formula  symmetry  system  theory  remark  result  observed
hexagonal As$_{2}$S$_{3}$ (diarsenic trisulfide)  P6$_{3}$  temperature: 600, bands: hse06, doping: 21  Boltzmann transport at a constant relaxation time (r²SCAN's bands fitted to HSE06's, with spin-orbit coupling)  -  thermopower at 600 K for electron doping of 10²¹ cm⁻³ within the constant scattering time approximation -167 μV K⁻¹; electron transport effective mass at 600 K and a carrier density of 10²¹ cm⁻³ 1.13 mₑ; complexity factor N$_{v}$*K* for n-type doping of 10²¹ carriers/cm³ at 600 K 5.6; (S²σ)_max for electron doping (CRTA, τ = 10 fs, T = 600 K) 69.0 μW/(cm K²); doping-optimised n-type power factor along the most favourable axis at 600 K for a 10 fs scattering time 102.1 μW/(cm K²); thermoelectric power factor (PF) anisotropy ratio, best/worst axis, with electron doping optimized for the best axis (T = 600 K) 1.9  -
LiTlFe4O8  F-43m  -  r²SCAN+U  -  bulk modulus 146 GPa  -
orthorhombic yttrium tungstate  Pbcn  -  r2SCAN meta-GGA  -  ion-clamped dielectric constant (r²SCAN) 2.65  -
monoclinic Ta$_{6}$O  C2/m  (131) face  r2SCAN meta-GGA  -  E$_{surf}$ 2.56 J/m^2  -
ZnGaON  R3m  -  r2SCAN meta-GGA  -  volume 11.6 A^3/atom  -
rhombohedral Na$_{6}$XeO$_{8}$  R$\bar{3}$  -  HSE06 hybrid DFT  -  calculated energy band gap 0.91 eV  -
tetragonal GaCuI$_{4}$  I$\bar{4}$  -  DFT-LDA  -  magnetic moment 0.00 μB/atom  -
SiCH3  P-3  wavelength: 355, thickness: 2000, diameter: 50, bias: 3, gap: HSE06, bands: semilocal  a photodiode's simulation (drift-diffusion, with HSE06's gap and AMSET on r²SCAN's bands)  -  QE at 355 nm 100 %  -
trigonal Ga$_{4}$ZnSe$_{5}$  P$\bar{3}$m1  -  HSE06+D3  -  total (electronic + ionic) dielectric constant 8.9  -
orthorhombic Pd$_{3}$NiO$_{6}$  Pbam  -  r²SCAN+U  -  calculated min. direct gap 0.37 eV  -
monoclinic InBiLi$_{2}$S$_{4}$  P2/c  -  r2SCAN meta-GGA  -  magnetic moment 0.00 μB/atom  -
tetragonal Fe$_{4}$B$_{6}$O$_{13}$  I$\bar{4}$2m  -  r²SCAN+U  -  calculated min. direct gap 2.73 eV  -
orthorhombic GaCsSCl$_{2}$  Pnma  temperature: 300  Boltzmann equation in the hybrid HSE06  -  average fractional linewidth Γ/ω at room temperature from the HSE06 phonon BTE 13.89 %  -
WMo2Tc3Al  P4/mmm  -  r2SCAN meta-GGA  -  shear modulus of elasticity 129 GPa; Young's modulus of elasticity 334 GPa  -
trigonal Hf$_{3}$C$_{2}$N  P$\bar{3}$m1  -  r²SCAN, for the best-conducting or the mean polarisation  above a zero of ε1 at 1.86 eV that is too damped to count  ħω_p of the lowest plasmon (most conductive polarisation or polarisation average) 17.71 eV  -
orthorhombic NbAuCuCsTe$_{4}$  Pna2$_{1}$  -  r²SCAN+rVV10  -  magnetic moment 0.00 μB/atom  -
tetragonal BeLi$_{2}$Te$_{2}$  I$\bar{4}$2d  (110) face  r2SCAN meta-GGA  -  E$_{surf}$ 0.31 J/m^2  -
monoclinic Cd$_{2}$YBaLi$_{2}$NaSb$_{4}$  P2$_{1}$/m  -  r2SCAN meta-GGA  -  magnetic moment 0.00 μB/atom  -
hexagonal SnP$_{2}$O$_{7}$ (tin(IV) pyrophosphate)  P6$_{3}$/m  -  HSE06 hybrid DFT  -  volume 13.9 A^3/atom  SnP2O7 (Pa-3): volume 14.04 Å³/atom (diffraction)
In2Ga2GeSiAs4  Imm2  donors: 10, acceptors: 10, bias: 0.3  Kwant, on bands from HSE06 with spin-orbit coupling  -  tunneling current density at 0.3 V reverse bias 6.7 log₁₀ of A/cm²; zero-bias tunneling resistance -7 log₁₀ of Ω cm²; forward-bias peak tunneling current 5.9 log₁₀ of A/cm²  -
cubic ordered Hf$_{1.5}$Ti$_{0.5}$Ni  Fd$\bar{3}$m  -  r2SCAN meta-GGA  -  volume 17.0 A^3/atom  -
Ba3FeMoTcO9  P4mm  -  r2SCAN meta-GGA  -  formation energy from the elements -2.49 eV per atom  -
tetragonal Be$_{5}$Sb$_{2}$SiTe$_{4}$  P$\bar{4}$m2  -  HSE06 hybrid DFT  -  calculated min. direct gap 1.72 eV  -
rutile SnO2  P42/mnm  temperature: 300  Boltzmann equation in the hybrid HSE06  -  mean phonon thermal conductivity at room temperature from Boltzmann transport with the HSE06 hybrid functional 46.92 W/(m K); HSE06 Boltzmann-transport lattice thermal conductivity κ$_{l}$ along the poorest-conducting direction at room temperature 39.73 W/(m K); ratio of κ$_{L}$ along the most conductive direction to that along the least conductive at room temperature (Boltzmann transport, HSE06) 1.54; average fractional linewidth Γ/ω at room temperature from the HSE06 phonon BTE 0.69 %; HSE06 BTE fraction of phonon thermal conductivity arising from intermode tunneling at room temperature 0.36 %  thermal conductivity 30.4 W/(m K) (328 K)
TmSb  Fm-3m  -  r²SCAN+rVV10  -  formation energy from the elements -1.32 eV per atom  -
hexagonal Ti$_{2}$CsSbO$_{6}$  P6$_{3}$  -  r2SCAN meta-GGA  -  volume 18.0 A^3/atom  -
triclinic TaTiHf$_{2}$Pb$_{2}$BaKS$_{12}$  P$\bar{1}$  -  r2SCAN meta-GGA  -  shear modulus of elasticity 25 GPa; Young's modulus of elasticity 61 GPa  -
hexagonal Sc$_{3}$SiN$_{2}$  P6$_{3}$/mmc  -  r2SCAN meta-GGA  -  bulk modulus 153 GPa  -
tetragonal pentatantalum trisilicide  -  (310) face  r2SCAN meta-GGA  -  work function φ 4.12 eV  -
trigonal Pd$_{2}$CoMn$_{3}$  P$\bar{3}$m1  -  r2SCAN meta-GGA  -  D$_{calc}$ 8.61 g/cc; decomposition energy ΔE$_{d}$ (compound minus competing phases) 95 meV per atom; E$_{coh}$ 4.10 eV per atom; electronic DOS g(E$_{F}$) 0.20 per eV per atom  -
tetragonal ordered Ga$_{0.5}$Al$_{0.5}$Sb  P$\bar{4}$m2  -  PBEsol, with HSE06's band energies  -  relative contribution of acoustic phonons to the resistivity for conduction electrons, to the nearest 5 per cent 20 %; electron transport lifetime τ$_{tr}$ 320 fs; mobility of electrons along the most favourable axis, calculated with full matrix elements 4100 cm² V⁻¹ s⁻¹; abs(S) at n$_{e}$ = 10¹⁸ cm⁻³ (same model) 270 μV K⁻¹; electron density-of-states effective mass (HSE06) 0.25 mₑ; basal-plane electron mobility (tetragonal, trigonal or hexagonal crystal) 3600 cm² V⁻¹ s⁻¹  -
monoclinic BiMg$_{4}$CaSrSb$_{3}$  P2$_{1}$/m  -  r2SCAN meta-GGA  -  volume 30.8 A^3/atom  -